{"compound": "erbium orthoniobate (ErNbO4)", "space_group": "I-4m2", "system": "(001)-plane biaxial strain: +2%", "method": "PBEsol+U", "magnetic moment [μB per atom]": 0.50}
{"compound": "CuAlTe2", "space_group": "P3m1", "method": "SevenNet-0 (machine-learned potential)", "bulk modulus [GPa]": 48}
{"compound": "ordered Hf0.5Ti0.5C", "space_group": "R-3m", "method": "r2SCAN", "volume [Å³ per atom]": 11.3}
{"compound": "Co2Ag2AlBi", "space_group": "P3m1", "method": "PBE", "density of states within about 0.2 eV of the Fermi level [states/eV per atom]": 1.168, "spin polarisation near the Fermi level [%]": -65.37, "largest spin moment on one atom [μB]": 1.416}
{"compound": "paraelectric lithium metaniobate", "space_group": "R-3c", "method": "PBE", "volume [Å³ per atom]": 11.0, "observed": "volume 10.29 Å³/atom (diffraction)"}
{"compound": "Na3Hg", "space_group": "Fm-3m", "system": "at a pressure of 4.5 GPa", "method": "LDA", "volume [Å³ per atom]": 20.7}
{"compound": "Na2Pb6BiSbO12", "space_group": "R-3", "method": "rSCAN", "calculated smallest direct gap [eV]": 1.437}
{"compound": "FePt2Ni", "space_group": "P4/mmm", "method": "EAM (force field)", "volume [Å³ per atom]": 12.7}
{"compound": "CoPtNi2Si4", "space_group": "Pm", "system": "(010)-plane biaxial strain: -1%", "method": "PET-OMat-S (machine-learned potential)", "energy relative to the unstrained cell [meV/atom]": 1.076, "mean in-plane stress, positive in tension [GPa]": -1.271}
{"compound": "LaIrSi3", "space_group": "I4mm", "method": "PET-MAD-S 1.6 (machine-learned potential)", "volume [Å³ per atom]": 18.1, "observed": "volume 17.99 Å³/atom (diffraction)"}
{"compound": "Yb3SnO", "space_group": "Pm-3m", "method": "PBEsol", "volume [Å³ per atom]": 20.2, "observed": "volume 22.63 Å³/atom (diffraction)"}
{"compound": "MoNbN2", "space_group": "P3m1", "method": "MACE-MPA-0 (machine-learned potential)", "volume [Å³ per atom]": 12.5}
{"compound": "KSrIn3P4", "space_group": "P-43m", "method": "PBEsol", "lowest optical phonon at the zone centre (negative if imaginary) [cm⁻¹]": 61.52}
{"compound": "CsCeO2", "space_group": "P4/mmm", "system": "+1% uniaxial deformation along [001]", "method": "LDA", "lattice constant a [Å]": 4.374, "lattice constant c [Å]": 4.477, "density [g/cm³]": 5.913, "mean distance to the nearest neighbour [Å]": 2.423, "shortest distance from Ce to its first shell of neighbours [Å]": 2.187, "longest distance from Ce to its first shell of neighbours [Å]": 2.187}
{"compound": "TiPtPd2Si4", "space_group": "Pm", "system": "-3% [010] uniaxial strain, lateral dimensions fixed", "method": "PBEsol", "density of states within about 0.2 eV of the Fermi level [states/eV per atom]": 0.568, "energy relative to the unstrained cell [meV/atom]": 7.908, "uniaxial stress, positive in tension [GPa]": -5.512}
{"compound": "alpha2-trititanium aluminide", "system": "+0.5% uniaxial deformation along [0001]", "method": "PBEsol", "volume [Å³ per atom]": 16.2, "observed": "unstrained Ti3Al (P63/mmc): volume 16.72 Å³/atom (300 K, diffraction)"}
{"compound": "ZrGe3O8", "space_group": "C222", "method": "GW (G0W0 from PBE)", "calculated band gap [eV]": 4.14}
{"compound": "PbSi3C4", "space_group": "Pmm2", "method": "r2SCAN+D3(BJ)", "hole mass (harmonic mean over directions) [m_e]": 0.661}
{"compound": "SrPt2As2", "space_group": "P4/nmm", "system": "-1.5% uniaxial strain along [100]", "method": "PET-MAD-S 1.6 (machine-learned potential)", "volume [Å³ per atom]": 19.9}
{"compound": "molybdenum monoboride (MoB)", "space_group": "I4_1/amd", "system": "+2% uniaxial deformation along [100]", "method": "PET-MAD-S 1.6 (machine-learned potential)", "energy relative to the unstrained cell [meV/atom]": 4.561, "uniaxial stress, positive in tension [GPa]": 7.037}
{"compound": "KZnSb", "space_group": "P6_3mc", "method": "PBEsol", "formation energy [eV per atom]": -0.27}
{"compound": "zinc germanium diarsenide (ZnGeAs2)", "space_group": "P-4m2", "method": "SevenNet-0 (machine-learned potential)", "elastic Debye temperature [K]": 220.8, "observed": "ZnGeAs2 (I-42d): Debye temperature 263 K (from elastic constants)"}
{"compound": "V3Co4NiSi4", "space_group": "Pm", "system": "(001)-plane biaxial strain: -0.8%", "method": "PBE", "density of states within about 0.4 eV of the Fermi level [states/eV per atom]": 0.935, "spin polarisation near the Fermi level [%]": 4.52, "largest spin moment on one atom [μB]": 0.723, "energy relative to the unstrained cell [meV/atom]": 1.449, "mean in-plane stress, positive in tension [GPa]": -2.459}
{"compound": "InGa5N6", "space_group": "P31m", "system": "-1% biaxial strain in the (10-10) plane", "method": "PBEsol", "hole mass (harmonic mean over directions) [m_e]": 0.383, "energy relative to the unstrained cell [meV/atom]": 2.721, "mean in-plane stress, positive in tension [GPa]": -3.526}